Simulation summary

## β-Y2Si2O7 (space group C2/m), +1.5% [010] uniaxial strain
GW (G₀W₀@PBE) results
calculated smallest direct gap: 6.798 eV

## W2MoO9 (space group P4/mmm)
PBEsol+U results
calculated smallest direct gap: 0.711 eV

## GaAl5As6 (space group Pmm2), +1% [010] uniaxial strain
PBE0@PBE results
calculated smallest direct gap: 2.634 eV

## Bi2Te3 (space group R-3m)
rSCAN results
calculated smallest direct gap: 0.438 eV
measured: smallest direct gap 0.18 eV

## ScY3O6 (space group P-3m1)
DFT-PBE results
calculated smallest direct gap: 3.363 eV

## SiGe2N4 (space group P2_1/m)
revPBE results
calculated smallest direct gap: 2.878 eV

## Sc2InAl2N5 (space group R-3m), +4.5% biaxial strain parallel to (0001)
DFT-PBE results
calculated smallest direct gap: 1.872 eV

## MgCdZn2O4 (space group Pm)
DFT (LDA) results
calculated smallest direct gap: 0.698 eV

## InGaSSe, 2D sheet, under an in-plane biaxial strain of -1.5%
HSE06@PBE results
calculated smallest direct gap: 2.208 eV

## low-cristobalite GaPO4, +1.6% [010] uniaxial strain
B3LYP results
calculated smallest direct gap: 6.725 eV
measured: unstrained GaPO4 (P3121): band gap 7.1 eV

## InGaO3 (space group R3c)
HSE06@PBE results
calculated smallest direct gap: 3.354 eV
measured: InGaO3 (β-Ga2O3 type, C2/m): band gap 3.3 eV (approximate)

## Al2PAs (space group P3m1), ε = -2.4% along [0001], all other strain components zero
GW (G₀W₀@PBE) results
calculated smallest direct gap: 2.687 eV

## Be3Zn3S4Se2 (space group Cm)
HSE06@PBE results
calculated smallest direct gap: 3.955 eV

## HfSiC2 (space group P3m1)
HSE06@PBE results
calculated smallest direct gap: 1.974 eV

## HgBr2 (space group P42/nmc), -3% biaxial strain in the (001) plane
HSE06@PBE results
calculated smallest direct gap: 2.449 eV
measured: unstrained HgBr2 (Cmc21): band gap 3.6 eV

## Pb2ZrTiO6 (space group Pmm2), input geometry: Pmm2, No. 25
RPBE results
calculated smallest direct gap: 2.362 eV

## hexagonal Ge2Sb2Te5, -1% [1-100] uniaxial strain
PBE0@PBE results
calculated smallest direct gap: 0.992 eV
measured: unstrained Ge2Sb2Te5 (hexagonal, P-3m1): optical gap 0.5 eV

## SnBiSbSe4, 2D sheet
HSE06@PBE results
calculated smallest direct gap: 1.118 eV

## In3AlPAs3 (space group P3m1)
DFT-PBE results
calculated smallest direct gap: 0.301 eV

## cubic SrHfO3 (space group Pm-3m), -0.8% [110] uniaxial strain
HSE06@PBE results
calculated smallest direct gap: 5.783 eV
measured: SrHfO3 (Pnma): band gap 6.1 eV (film, spectroscopic ellipsometry)

## NaLiTa2O6 (space group Fm-3m), at 2.5 gigapascals
DFT (LDA) results
calculated smallest direct gap: 2.235 eV

## GeSi3O8 (space group C2)
RPBE results
calculated smallest direct gap: 4.847 eV

## MgZnO2 (space group P4/mmm), +1.5% [110] uniaxial strain
revPBE results
calculated smallest direct gap: 2.883 eV
measured: MgZnO2 (alloy, P63mc): band gap 4.5 eV (film)

## NaCl-type CsBr, -1.5% biaxial strain parallel to (001)
DFT (r2SCAN) results
calculated smallest direct gap: 4.940 eV
measured: unstrained CsBr (CsCl type, Pm-3m): band gap 7.3 eV (mostly low-temperature values)

## AlGa2As3 (space group P3m1)
DFT (r2SCAN) results
calculated smallest direct gap: 1.237 eV

## Sn3SiS8 (space group P-3m1)
hybrid DFT (HSE06) results
calculated smallest direct gap: 2.261 eV

## PbMgSeTe (space group P3m1), at 3 gigapascals
hybrid DFT (HSE06) results
calculated smallest direct gap: 1.632 eV

## SnSi4C5 (space group P3m1), shear strain of +1.12% between the [1-100] and [11-20] directions
HSE06@PBE results
calculated smallest direct gap: 3.358 eV

## LiSbS2 (space group R-3m), ε = +2% along [11-20], all other strain components zero
PBE0@PBE results
calculated smallest direct gap: 2.017 eV

## Al3P2As (space group P3m1)
HSE06@PBE results
calculated smallest direct gap: 2.545 eV

## ZnSiN2 (space group P3m1)
r2SCAN0 results
calculated smallest direct gap: 2.880 eV

## GeZr2O6 (space group Immm)
revPBE results
calculated smallest direct gap: 1.170 eV